According to r2SCAN meta-GGA, rock-salt LaP [Fm-3m] has a magnetic moment per atom of 0.00 μB/atom. At the r2SCAN meta-GGA level, ZnFe3B2 [C2/m] (remark: the magnetic order is undecided) shows a magnetic moment per atom of 0.00 μB/atom. According to r2SCAN meta-GGA, ZnCu3Mg2 [P63/mmc] has a formation enthalpy of -0.17 eV atom⁻¹. According to DD-RSH-CAM with spin-orbit coupling, chalcopyrite copper aluminum disulfide has a theoretical Eg^dir − Eg (DD-RSH-CAM) of 0.00 eV. According to r2SCAN meta-GGA, the Hf2YN3(10-12) surface [P-3m1] (remark: on (10−12), C next to Y, H to N and Y) has a DFT-r2SCAN reaction barrier for CH4 dissociation from the adsorbed molecular precursor of 0.93 eV, a r2SCAN activation energy for CH4 dissociation from the gas phase of 0.796 eV and an ETS(CH4 dissociation, r²SCAN) of 0.80 eV. At the r2SCAN meta-GGA level, the (10-11) surface of SmMo6S8 [R-3] (remark: perhaps lowered by a distortion) shows a surface energy per unit area of 0.70 J/m^2. According to r2SCAN meta-GGA, the BaLiSb(101) surface [Pnma] has a surface energy per unit area of 0.51 J/m^2. According to derived from HSE06, and from the study of doping limits (r2SCAN, against HSE06's band edges), Ga5CuSe8 [P-42m] has a separation of the n-type and p-type Fermi-level pinning energies of 0.84 eV. According to DFT (PBEsol), InPtHo [P-62m] (remark: 4f levels left out) has a theoretical band gap Eg of 0.00 eV. At the r2SCAN+rVV10 level, Bi2TeSe2 [R3m] shows an average volume per atom of 31.0 Å^3/atom. When Bi2TeSe2 (R-3m) is measured, the volume is 29.43 Å³/atom (diffraction). At the r2SCAN meta-GGA level, beta-sodium aluminate shows a magnetic moment per atom of 0.00 μB/atom. According to r2SCAN+rVV10, SnTi2Sc [Cmcm] has a density ρ of 5.30 g/cm^3, a formation energy with respect to competing phases of -2 meV/atom, a cohesive energy of 4.84 eV atom⁻¹ and a D(EF) of 0.64 per eV per atom.